DFT results

| formula | space group | case | theory | remark | result | expt. |
|---|---|---|---|---|---|---|
| Sc₄IrAg₂Zn | R-3m | - | BEEF-vdW | - | atomic volume 19.2 Å³ per atom | - |
| NbCo₃Si₂ | P4/mmm | - | GAM | - | density of states within about 0.2 eV of the Fermi energy 0.580 states/eV per atom; DOS spin polarization near E_F 16.38 %; largest local magnetic moment (spin contribution) 0.534 Bohr magnetons | - |
| Ti₄GaC₂Se | P-6m2 | - | SG4 | - | atomic volume 13.2 Å³ per atom | - |
| Pd₃Ta₂S₈ | P-3m1 | - | PBEsol | doubtful: it includes the strain energy of another functional's geometry | formation energy from the elements -0.61 eV/atom | - |
| Y₃RuSn₃Ge₂ | P-62m | - | PBEsol | without LO-TO splitting | top zone-centre optical mode 218 cm-1 | - |
| SnGe₅ | Cm | at a pressure of 1 GPa | r²SCAN | - | a 15.25 Å; b-axis length 4.081 Å; unit-cell parameter c 9.770 Å; ρ 5.473 g/cm^3; average nearest-neighbor distance 2.476 Å; smallest first-neighbour distance of germanium 2.423 Å | - |
| H₄PbNCl₃ | R3 | - | PBEsol | - | atomic volume 18.9 Å³ per atom | - |
| Cr₃Te₂Se₂ | C2/m | - | HSE06 | - | largest local magnetic moment (spin contribution) 3.726 Bohr magnetons | - |
| InPbGaF₆ | P312 | - | PBEsol | doubtful: two programs disagree under PBEsol | refractive index at 193 nm 1.720 | - |
| C₄H₂₀Cl₆Ir₂O₆ | P-1 | [100] axis strained uniaxially by -1.5% | HSE06+D3 | - | a 7.021 Å; b-axis length 7.427 Å; unit-cell parameter c 8.644 Å; ρ 3.025 g/cm^3; average nearest-neighbor distance 1.286 Å; smallest first-neighbour distance of carbon 1.080 Å | C4H20Cl6Ir2O6 (P-1): a = 7.144, b = 7.488, c = 8.636 Å (single crystal, 100 K, single-crystal X-ray diffraction, on the paper's own axes) |
| MnRh5Cu2 | I4/mmm | - | MACE-MPA-0 (machine-learned potential) | - | atomic volume 13.6 Å³ per atom | - |
| MoAu₃ | R-3m | - | HSE06 | - | computed band gap E_g 0.00 eV | - |
| Cs4K2SbP | P-6m2 | - | PBEsol | - | bulk modulus K 12 GPa | - |
| hafnium germanate | Cmmm | - | SevenNet-0 (machine-learned potential) | - | arithmetic mean of the Voigt and Reuss shear moduli 106.2 GPa; Hill Young's modulus E_H 271.9 GPa; Poisson's ratio from the Hill-averaged bulk and shear moduli 0.281; longitudinal sound speed in the polycrystalline material 6.686 km/s; speed of sound (shear waves, polycrystal) 3.693 km/s; θ_D^el 547.5 K | - |
| Mg₄CuGa | I422 | - | vdW-DF-cx | - | atomic volume 19.2 Å³ per atom | - |
| Mn₅Co₃B₈ | Cm | - | PET-OMat-S (machine-learned potential) | - | lowest zone-center optical phonon frequency (negative if imaginary) 140.2 cm-1 | - |
| LaMnGe | P4/nmm | - | r²SCAN | doubtful: it relaxed to a cell whose proportions differ from the given one's by over 8% | atomic volume 23.1 Å³ per atom | - |
| Mg₂Cu₃Ge | P6₃/mmc | - | PBEsol | - | reflectance at 589 nm 66.86 %; refractive index at 589 nm 3.376; imaginary refractive index (589 nm) 4.648; refractive index at 193 nm 0.836; imaginary refractive index (193 nm) 1.907 | - |
| PbCdSnTe₃ | Imm2 | - | r²SCAN | - | atomic volume 31.8 Å³ per atom | - |
| Ba4C2N4Br2ICl | P1 | - | B3LYP | - | computed direct band gap 5.352 eV | - |
| C₂N₄O₄Te₃ | C2/c | at a pressure of 3 GPa | HSE06+D3 | - | a 13.82 Å; b-axis length 8.834 Å; unit-cell parameter c 8.308 Å; ρ 4.335 g/cm^3; average nearest-neighbor distance 1.508 Å; smallest first-neighbour distance of carbon 1.382 Å | - |
| WFe2Ni5 | I4/mmm | - | rev-vdW-DF2 | - | magnetic moment per atom 0.68 μ_B/atom | - |
| La₂Cu₂AlGa₅ | Amm2 | - | r²SCAN | - | computed band gap E_g 0.00 eV | - |
| BaSrAgBi | F-43m | (111) plane strained biaxially by +1% | PBEsol | - | E_strain 1.154 meV per atom; mean in-plane stress (negative in compression) 0.609 GPa | - |